DFT results

[DFT-PBEsol] HfZr2Zn3(110) slab (P4/mmm, tetragonal), 4.6 Å thin film: density of states within about 0.2 eV of the Fermi energy = 1.431 states/eV per atom
[DFT-HSE06] Ba2HfOS3 (Immm), (010) surface, 10.0 Å film: electron affinity = 2.2 eV
[BEEF-vdW] SC16 gallium(III) arsenide (Pa-3, cubic), Mo replacing Ga (MoGa), 1/16 substitution (remark: doubtful: the moment doesn't fit the electron count, so bands are partly filled on this k-mesh): total spin moment per cell = 1.491 Bohr magnetons, highest spin magnetic moment among all atomic sites = 1.290 Bohr magnetons
[r2SCAN+D3(BJ)-ATM] AlSbSe4 (C2/m, monoclinic): density of states within about 0.4 eV of the Fermi energy = 0.454 states/eV per atom
[r2SCAN+rVV10] Ni3GeTe2 (P63/mmc, hexagonal), sheet, 2-layer slab: energy of cleavage = 0.5 J/m^2
[DFT-r2SCAN] Mg3PdAl3Ge2(10-10) slab (P-62m, hexagonal), 17.5 Å thin film: surface energy = 1.0 J/m^2
[HSEsol] ZnV2O4 (I41/amd), As substituting for Zn, 1 in 4 (remark: not the ground state): density of states within about 0.4 eV of the Fermi energy = 0.000 states/eV per atom, total spin moment per cell = 17 Bohr magnetons, highest spin magnetic moment among all atomic sites = 1.899 Bohr magnetons
[DFT-PBEsol] K4OBr2 (I4/mmm), Se substituting for Br, 1 in 10: total spin moment per cell = 1 Bohr magnetons, highest spin magnetic moment among all atomic sites = 0.199 Bohr magnetons
[DFT-r2SCAN] Mg4Rh3Ni (R-3m, rhombohedral), neutral Rh on the Ni site (RhNi), 32-atom supercell: average outward breathing displacement of the defect's nearest neighbours = 0.000 angstrom, max. displacement of host atoms = 0.028 angstrom
[DFT-HSE06] Au8Ag3Al2(010) slab (Cmmm, orthorhombic), 22.4 Å thin film: density of states within about 0.2 eV of the Fermi energy = 0.267 states/eV per atom
[PET-OMat-S+D3(BJ) (machine-learned potential)] CsRbPdSe2 (Imm2), (100) surface, 11.5 Å film: surface energy = 0.7 J/m^2
[optB88-vdW] CaMgCu (P4/nmm, tetragonal), neutral C interstitial defect (C(i)), 48-atom supercell, referenced to the pure elements (remark: doubtful: it includes the strain energy of another functional's geometry): defect formation enthalpy ΔH_f = 1.2 eV
[MACE-MPA-0 (machine-learned potential)] BaGaAl (P-6m2, hexagonal) (remark: without LO-TO splitting): ω_max(Γ) = 229 cm⁻¹
[DFT-r2SCAN] Ca2Bi3 (C2/m), (010) surface, 9.0 Å film: surface energy = 0.7 J/m^2
[DFT-r2SCAN] rocksalt strontia, Rb replacing Sr (RbSr), 1/16 substitution: computed largest E_g near the Fermi energy = 3.649 eV, computed energy gap between occupied and unoccupied states = 0.000 eV; vs measured: undoped SrO (Fm-3m): band gap 5.7 eV
[MS1] TiCrN(100) slab (P4/nmm, tetragonal), 7.3 Å thin film (remark: doubtful): density of states within about 0.2 eV of the Fermi energy = 0.425 states/eV per atom, electron spin polarization in an energy window around E_F = -7.65 %, highest spin magnetic moment among all atomic sites = 2.359 Bohr magnetons
[DFT-HSE06] YFeF6 (Fm-3m, cubic) (remark: doubtful: it includes the strain energy of another functional's geometry): heat of formation = -3.5 eV/atom
[MACE-MPA-0 (machine-learned potential)] Sn5S6 (C2/m, monoclinic): V/N = 27 Å³/atom
[mTASK] Pt9CuZn2 (P4/mmm, tetragonal), neutral Cu on the Pt site (CuPt) (site 1 of 4), 48-atom supercell: density of states within about 0.4 eV of the Fermi energy = 0.696 states/eV per atom
[HSE12s] BaSrPtGe(11-20) slab (R3m, rhombohedral), 11.0 Å thin film (remark: doubtful: it includes the strain energy of another functional's geometry): surface energy = 0.6 J/m^2
[PET-OMat-S (machine-learned potential)] MgPtSn(10-10) slab (P-62m, hexagonal), 17.2 Å thin film: surface energy = 1.0 J/m^2
[rev-vdW-DF2] VIr2Zn (P4/mmm, tetragonal), Ga replacing Zn (Ga(Zn)), 1/8 substitution: density of states within about 0.4 eV of the Fermi energy = 0.724 states/eV per atom
[DFT-HSE06] rhombohedral LaGaO3 (R-3c): V/N = 12 Å³/atom; vs measured: volume 11.91 Å³/atom (diffraction)
[DFT-HSE06] delafossite ScCuO2 (R-3m, rhombohedral), Cr replacing Sc (CrSc), 1/7 substitution: computed largest E_g near the Fermi energy = 3.571 eV, computed energy gap between occupied and unoccupied states = 3.571 eV, total spin moment per cell = 3 Bohr magnetons, highest spin magnetic moment among all atomic sites = 2.652 Bohr magnetons; vs measured: undoped ScCuO2 (3-layer polytype, R-3m): optical gap 3.88 eV (powder, UV-vis absorption spectra)